Cd₂SeTe [P3m1, no. 156], external pressure of 2 GPa | PET-OMAD-S (machine-learned potential) (remark: without LO-TO splitting) | highest phonon wavenumber at q = 0 (without LO–TO splitting): 187 cm-1
CTiO₄ [Cmmm, no. 65] | SCAN (remark: without LO-TO splitting) | highest phonon wavenumber at q = 0 (without LO–TO splitting): 876 cm-1
Ge2Si [I-4m2], +1% biaxial strain in the (110) plane | Tersoff (force field) (remark: without LO-TO splitting) | highest phonon wavenumber at q = 0 (without LO–TO splitting): 431 cm-1
AlB₃As₄ [Pmm2, no. 25], external pressure of 1.5 GPa | PBE+D3(BJ) (remark: without LO-TO splitting) | highest phonon wavenumber at q = 0 (without LO–TO splitting): 905 cm-1
ZrS₂, nanosheet, in-plane ε_xx = ε_yy = -1.5% | DFT-LDA (remark: without LO-TO splitting) | highest phonon wavenumber at q = 0 (without LO–TO splitting): 357 cm-1
alpha-GaN, under biaxial strain of +1.5% in the (11-20) plane | GGA-PBE (remark: without LO-TO splitting) | highest phonon wavenumber at q = 0 (without LO–TO splitting): 636 cm-1; vs measured: unstrained GaN (P63mc): highest zone-centre phonon 692 cm⁻¹ (300 K, inelastic x-ray scattering)
CsLuMn2O6 [P-6m2] | MACE-MPA-0 (machine-learned potential) (remark: without LO-TO splitting) | highest phonon wavenumber at q = 0 (without LO–TO splitting): 701 cm-1
CdHgZnS3 [P3m1] | Stillinger-Weber (force field) (remark: without LO-TO splitting) | highest phonon wavenumber at q = 0 (without LO–TO splitting): 444 cm-1
HfO₂ [P4₂/nmc, no. 137], under biaxial strain of +1.6% in the (001) plane | GGA-PBEsol (remark: without LO-TO splitting) | highest phonon wavenumber at q = 0 (without LO–TO splitting): 654 cm-1; vs measured: unstrained HfO2 (monoclinic, P21/c): highest zone-centre phonon 774 cm⁻¹ (highest Raman-active mode, Raman spectroscopy)
Sb₂S₃ [R-3m, no. 166] | PET-OMat-S+D3(BJ) (machine-learned potential) (remark: without LO-TO splitting) | highest phonon wavenumber at q = 0 (without LO–TO splitting): 284 cm-1
In₂Ga₂SeTe₃ [Fmm2, no. 42] | PET-OMAD-S+D3(BJ) (machine-learned potential) (remark: without LO-TO splitting) | highest phonon wavenumber at q = 0 (without LO–TO splitting): 239 cm-1
In₂GaAsSb₂ [P3m1, no. 156], external pressure of 1.5 GPa | PET-OMat-S+D3(BJ) (machine-learned potential) (remark: without LO-TO splitting) | highest phonon wavenumber at q = 0 (without LO–TO splitting): 218 cm-1